Calculated properties

- CaPb2TeO6 (No. 14): r²SCAN theoretical min. direct gap 3.64 eV
- CaZnGa2O5 (No. 63): r²SCAN magnetic moment per atom 0.00 μB per atom
- GaSb with Mg impurities at 10^18.95 cm⁻³, grown at 700 °C under conditions corresponding to 0.5 on a scale from anion-poor (0) to anion-rich (1): VASP (PBEsol with hybrid band edges) (remark: in holes, at the solubility limit) log10 of the doping limit in cm⁻³ 19.44
- Ra2PdAu (No. 225): r²SCAN volume per atom 32.9 Å³/atom
- GeTe (germanium(II) telluride) (No. 166): r2SCAN+D4 heat of formation -0.06 eV/atom [lab value: GeTe (R3m): formation enthalpy -49.5 kJ/mol (powder, 298 K)]
- KCaP (No. 62): r2SCAN+U ΔSCF, scaled to measurement predicted lowest 4f → 5d excitation energy of Eu²⁺ 2.14 eV
- Li2SO4 (dilithium sulfate) (No. 121): r²SCAN magnetic moment per atom 0.00 μB per atom
- CsCd (No. 166): r2SCAN+rVV10 heat of formation -0.03 eV/atom
- Pd2B(211) surface (No. 140): PBE (remark: perhaps lowered by a distortion) surface energy per unit area 1.03 J m⁻²
- PtSi53(111) surface (No. 216): r²SCAN surface energy per unit area 1.46 J m⁻²
- Li2EuTe2 (No. 164), face: (0 0 1): r2SCAN+rVV10, with faces that PET-OMat relaxed and DFT didn't formation energy ΔEf of a 5 nm nanocrystal, based on slabs optimized with a machine-learning force field alone -1.428 eV/atom
- LiCuIn2Se4 (No. 82): HSE06 theoretical energy gap 1.57 eV [lab value: LiCuIn2Se4 (alloy, I-42d): band gap 1.5 eV]